Computed values

Q: What does HSE06 give for rhombohedral ZnSn(BO₃)₂ (space group R3̄)?
A: The theoretical band gap is 5.2 eV.

Task: estimate the G0W0 with spin-orbit coupling result for rhombohedral LaYGa₂O₆ (space group R3).
Answer: theoretical band gap 6.1 eV

Task: estimate the HSE06 result for trigonal Rb₂Sc(HPO₃)₂Cl (space group P3̄m1).
Answer: theoretical band gap 6.2 eV

Q: What does HSE06 give for monoclinic Ca₂Ti₃O₈ (space group C2/m)?
A: The theoretical band gap is 4.5 eV.

Task: estimate the r2SCAN result for tetragonal SrRhAl₄Ge₂ (space group P4/mmm).
Answer: theoretical band gap 0.0 eV

Task: estimate the G0W0 with spin-orbit coupling result for RbSb2O4(PO4) (space group C2/c).
Answer: theoretical band gap 5.3 eV

Task: estimate the HSE06 result for trigonal LuInN₂ (space group P3m1).
Answer: theoretical band gap 1.8 eV

Q: What does r2SCAN give for rhombohedral AgIn₅S₈ (space group R3̄m) (spin-restricted)?
A: The theoretical band gap is 0.0 eV.
In experiments on AgIn5S8 (alloy, Fd-3m), the band gap is 1.84 eV (ellipsometry).

Task: estimate the HSE06 result for tetragonal TaBO₄ (space group I4₁/amd).
Answer: theoretical band gap 5.2 eV

Task: estimate the HSE06 result for orthorhombic AlNbO₃ (space group Pmn2₁).
Answer: theoretical band gap 1.8 eV

Task: estimate the r2SCAN result for hexagonal KMo₃Se₃ (space group P6₃/m).
Answer: theoretical band gap 0.0 eV

Q: What does HSE06 give for KSrBiTeO6 (space group P21)?
A: The theoretical band gap is 2.9 eV.

Task: estimate the HSE06 result for monoclinic Ge₇Se (space group C2/m).
Answer: theoretical band gap 0.7 eV

Task: estimate the r2SCAN+rVV10 result for Sr2PaP3 (space group C2/c).
Answer: theoretical band gap 1.1 eV

Task: estimate the r2SCAN result for monoclinic Ni₅Ge₃ (space group C2/c).
Answer: theoretical band gap 0.0 eV

Q: What does HSE06 give for rhombohedral CrTi₃(PO₄)₆ (space group R3)?
A: The theoretical band gap is 1.6 eV.

Q: What does PBEsol give for orthorhombic YTh₃C₄ (space group Cmmm)?
A: The theoretical band gap is 0.0 eV.

Task: estimate the r2SCAN+rVV10 result for monoclinic Tl₄BaTe₇ (space group C2).
Answer: theoretical band gap 0.2 eV

Q: What does HSE06 give for rock-salt YN (space group Fm-3m)?
A: The theoretical band gap is 1.1 eV.
Experiment gives it a band gap of 1.5 eV.

Task: estimate the HSE06 result for Mg2Nb2O7 (space group C2/m).
Answer: theoretical band gap 3.9 eV

Q: What does r2SCAN+U give for MgTaV2O6 (space group P1)?
A: The theoretical band gap is 0.8 eV.

Task: estimate the HSE06 result for tetragonal Lu₂CrThO₈ (space group P4̄2m).
Answer: theoretical band gap 3.5 eV

Q: What does HSE06 give for löllingite (FeAs₂)?
A: The theoretical band gap is 1.3 eV.
In the lab, it shows a band gap of 0.22 eV (marcasite/loellingite type, thermal gap, from slope Eg/2kT, intrinsic above 170 K, resistivity vs temperature).

Q: What does HSE06 give for trigonal Ca₂In₄As₃P (space group P3m1)?
A: The theoretical band gap is 0.8 eV.

Task: estimate the HSE06 result for WB2S4 (space group R-3m).
Answer: theoretical band gap 1.9 eV

Task: estimate the r2SCAN+rVV10 result for aurostibite (AuSb₂).
Answer: theoretical band gap 0.0 eV
Experimentally, AuSb2 (Pa-3) has a band gap of 0 eV (a metal, no gap).

Q: What does HSE06 give for orthorhombic LuTiTaO₆ (space group Pna2₁)?
A: The theoretical band gap is 5.0 eV.

Task: estimate the HSE06 result for orthorhombic Cs₄Cu₂Cd₅S₈ (space group Pnc2).
Answer: theoretical band gap 2.9 eV

Task: estimate the HSE06 result for NaAlBiSb3 (space group Pnma).
Answer: theoretical band gap 0.4 eV

Task: estimate the r2SCAN result for trigonal Pb₂V₃O₉ (space group P3̄m1).
Answer: theoretical band gap 0.0 eV

Task: estimate the HSE06 result for hexagonal delafossite CuScO₂.
Answer: theoretical band gap 3.7 eV
As measured, CuScO2 (phase not stated) has an optical gap of 3.3 eV.

Q: What does HSE06 give for tetragonal HfZrO₄ (space group P4̄m2)?
A: The theoretical band gap is 6.0 eV.